LiTmS2 (R-3m): theory against experiment

Lattice constant a: calculated: PBEsol 3.831 Å | expt.: 3.829 Å
Lattice constant c: calculated: PBEsol 17.96 Å | expt.: 18.48 Å